First-principles data

Hf<sub>4</sub>PbC<sub>2</sub>Se (P-6m2, No. 187) | r²SCAN | D<sub>calc</sub>: 12.57 g/cm^3 | nearest-neighbor distance averaged over all atoms: 2.456 Å | length of lattice vector a: 3.403 Å | c: 13.50 Å | average of the 3 shortest interatomic distances from the Hf site: 2.293 Å
BaMn<sub>2</sub>O<sub>8</sub> (P-3m1, No. 164) | PBEsol | calculated VBM–CBM gap: 1.75 eV
Fr<sub>2</sub>NaLiSe<sub>2</sub> (P-4m2, No. 115) | PBEsol | volume: 31.6 Å^3/atom
chalcopyrite ZnGeAs2 (I-42d), +3% biaxial strain in the (100) plane, other dimensions held | SevenNet-0 (machine-learned potential) | energy relative to the unstrained structure: 15.34 meV/atom | average in-plane normal stress (+ tensile, − compressive): 3.269 GPa
lithium trisilicate (Pbcm, No. 57), +1.6% uniaxial strain along [100], other dimensions held | r²SCAN | CBM effective mass: 0.55 mₑ
ScBr<sub>2</sub>I (C2/m, No. 12), -1.2% biaxial strain in the (001) plane | HSE06+D3 | calculated VBM–CBM gap: 3.62 eV
Hf5TaGeC3 (P3m1) | HSE06 | near-Fermi-level density of states (DOS, window half-width ≈ 0.2 eV): 0.266 states/eV per atom
MnSnNi<sub>6</sub> (P4/mmm, No. 123) | rSCAN (remark: doubtful: it includes the strain energy of another functional's geometry) | formation energy per atom: -0.17 eV per atom
GaBiSe<sub>2</sub> (R-3m, No. 166) | GAM | formation energy per atom: -0.29 eV per atom
Ti<sub>2</sub>Co<sub>3</sub>Cu (R-3m, No. 166) | LAK (remark: doubtful: it includes the strain energy of another functional's geometry) | formation energy per atom: -0.08 eV per atom
NbCr<sub>2</sub>InB<sub>4</sub> (Pmmm, No. 47) | PET-OMat-S (machine-learned potential) (remark: without LO-TO splitting) | ω<sub>max</sub>(Γ): 822 cm-1
rhombohedral Lu<sub>6</sub>MoO<sub>12</sub> (R-3, No. 148) | PBEsol0 | second-order elastic constant C<sub>33</sub>: 303.9 GPa | second-order elastic constant C<sub>44</sub>: 85.56 GPa | Poisson's ratio (Hill): 0.308 | longitudinal sound velocity v<sub>l</sub> (polycrystalline): 5.389 km/s | transverse sound velocity v<sub>t</sub> of the polycrystalline aggregate: 2.840 km/s | Debye characteristic temperature from elastic data: 407.6 K
C4H5N3O2 (P1), at 2 GPa | HSE06+D3 | calculated VBM–CBM gap: 3.05 eV
LuHI<sub>2</sub> (P6<sub>3</sub>/mmc, No. 194), +1.6% uniaxial strain along [11-20] | r2SCAN+D3(BJ) | calculated smallest direct gap: 3.519 eV
CsNa<sub>2</sub>P (Fm-3m, No. 225) | PBEsol (remark: doubtful) | CBM effective mass: 0.32 mₑ
SnC<sub>6</sub>Si (Amm2, No. 38), -2% uniaxial strain along [010] | r2SCAN+rVV10 (remark: doubtful: the cells may differ in a second way, such as a distortion that only some of them made, so their differences needn't come from the stated change) | average transverse strain: 0.298 %
Ba<sub>5</sub>Sb<sub>2</sub>OTe (P4/mmm, No. 123) | PBEsol | calculated smallest direct gap: 0.445 eV
UAl3 (Pm-3m) | PBEsol | D<sub>calc</sub>: 7.023 g/cm^3 | nearest-neighbor distance averaged over all atoms: 2.987 Å | length of lattice vector a: 4.225 Å | average of the 12 shortest interatomic distances from the Al site: 2.987 Å; vs experimental value: density 6.8 g/cm³ (AuCu3 type, X-ray density), a = 4.254 Å
zinc tungsten oxide (C2, No. 5) | mBEEF (remark: doubtful: it includes the strain energy of another functional's geometry) | formation energy per atom: -1.94 eV per atom; vs experimental value: ZnWO4 (monoclinic, P2/c): formation enthalpy -1273.8 kJ/mol (298 K)
SrCu<sub>3</sub>InTe<sub>4</sub> (Ama2, No. 40) | HSE06 | calculated VBM–CBM gap: 1.50 eV
SrPdNiAl<sub>5</sub> (Imm2, No. 44) | r²SCAN | Debye characteristic temperature from elastic data: 435.4 K
MoSn<sub>4</sub> (I-42m, No. 121) | LDA | near-Fermi-level density of states (DOS, window half-width ≈ 0.4 eV): 0.591 states/eV per atom
NbMoCo<sub>3</sub>Al<sub>3</sub> (Pmm2, No. 25) | PBEsol | near-Fermi-level density of states (DOS, window half-width ≈ 0.2 eV): 0.925 states/eV per atom | spin polarization near the Fermi level: -21.58 % | maximum atom-resolved spin moment: 1.041 Bohr magnetons
C18H10Cl2P2O4 (P21/c) | r2SCAN+D3(BJ) | D<sub>calc</sub>: 1.772 g/cm^3 | nearest-neighbor distance averaged over all atoms: 1.227 Å | length of lattice vector a: 14.29 Å | lattice constant b: 3.447 Å | c: 17.78 Å | lattice parameter β (conventional cell): 115.2 degrees
Zr3Pt4As4 (I-42m), on the lattice of Zr3Pt4Sb4 | r²SCAN | nearest-neighbor distance averaged over all atoms: 2.685 Å | avg. 1NN shell distance (As site): 2.889 Å
B<sub>4</sub>N<sub>2</sub>PAs (Pmm2, No. 25) | SG4 | near-Fermi-level density of states (DOS, window half-width ≈ 0.2 eV): 0.028 states/eV per atom
gadolinium orthoniobate (I4<sub>1</sub>/a, No. 88), +2.4% biaxial strain in the (001) plane, other dimensions held | r²SCAN | net magnetic moment μ: 1.17 μ_B/atom
Al<sub>3</sub>Y<sub>3</sub>AgCuZn (P-6, No. 174) | r²SCAN | near-Fermi-level density of states (DOS, window half-width ≈ 0.2 eV): 0.478 states/eV per atom
Be<sub>2</sub>SnPbAs<sub>4</sub> (I-4, No. 82) | optPBE-vdW | calculated VBM–CBM gap: 0.00 eV
CoRu<sub>2</sub>Sb (Fm-3m, No. 225) | optB88-vdW+SOC | net magnetic moment μ: 0.58 μ_B/atom
NbMo2Si3C6 (P3m1) | r²SCAN | near-Fermi-level density of states (DOS, window half-width ≈ 0.4 eV): 0.397 states/eV per atom
C24H56BiI9N4 (P-1) | PBEsol | length of lattice vector a: 8.456 Å | lattice constant b: 10.30 Å | c: 14.11 Å | D<sub>calc</sub>: 2.476 g/cm^3 | nearest-neighbor distance averaged over all atoms: 1.273 Å; vs experimental value: a = 8.535, b = 10.204, c = 14.076 Å (290 K, X-ray diffraction, on the paper's own axes)